RhAl [Pm-3m] (lattice parameters set to NiAl values) was studied in LDA, where its second-order elastic constant C44 equals 187.3 GPa, its polycrystalline Poisson's ratio ν (Hill average) equals 0.312, its vL (polycrystal) equals 7.891 km s⁻¹, its shear sound speed (polycrystalline) equals 4.129 km s⁻¹ and its Debye temperature from elastic constants equals 611.4 K. Within SevenNet-l3i5+D3(BJ) (machine-learned potential), ordered Ge2.5Sn0.5N4 [R-3m] is found to have a formation enthalpy of -0.1 eV per atom. corundum V2O3 (uniaxial strain ∥ [0001]: +2.4%) was studied in LDA, where its largest on-site spin moment equals 1.078 μ_B. When unstrained V2O3 (R-3c) is measured, the ordered moment is 1.2 μB (for V). CdHgSe2 [P3m1] (+2.4% uniaxial strain along [1-100], other dimensions held) was studied in PET-OMAD-S (machine-learned potential), where its lowest zone-center optical phonon frequency (negative if imaginary) equals 25.94 cm-1. Within PET-OMAD-S (machine-learned potential), TaWMo3As5 [P3m1] is found to have a mean atomic volume of 16 A^3/atom. Within SCAN, Mo3ReS4Te4 [Pm] is found to have a theoretical Eg of 0.0 eV. Within PET-OMAD-S+D3(BJ) (machine-learned potential), In5GaTe2Se4 [P3m1] (+3.6% biaxial strain in the (0001) plane) is found to have a strain-induced change in total energy of 15.77 meV per atom and an average in-plane stress (tensile positive) of 2.355 GPa. Within PBEsol, Ga2AlN3 [P3m1] (uniaxial strain ∥ [11-20]: -1%) is found to have a conduction-band effective mass of 0.23 m₀. Within PBE0, Ba3ZrTi2O9 [P4mm] is found to have a theoretical lowest direct band-gap energy E_dir of 4.146 eV. Within PBE+D3(BJ), AgNS2 [Imm2] is found to have a mean atomic volume of 18 A^3/atom. Within r2SCAN, BaSi6N8 [Imm2] (under biaxial strain of -1% in the (100) plane) is found to have a mean atomic volume of 12 A^3/atom. MnSnH3 [Cmcm] was studied in PBE+D3(BJ), where its mean atomic volume equals 9 A^3/atom. Tl2CoGe2O6 [C2221] was studied in r2SCAN, where its net magnetization equals 0.3 Bohr magnetons per atom. ordered SnS1.25Se0.75 [Cm] was studied in PBEsol, where its theoretical Eg equals 0.5 eV. When SnS1.25Se0.75 (alloy, P-3m1) is measured, the optical gap is 1.71 eV (300 K, piezoreflectance). ScGa3B3 [R3m] was studied in PBE (remark: doubtful: it includes the strain energy of another functional's geometry), where its formation enthalpy equals 0.3 eV per atom. ordered In0.5Ga0.5P0.5Sb0.5 [Pmm2] was studied in PET-OMat-S (machine-learned potential), where its bulk modulus B0 equals 50 GPa.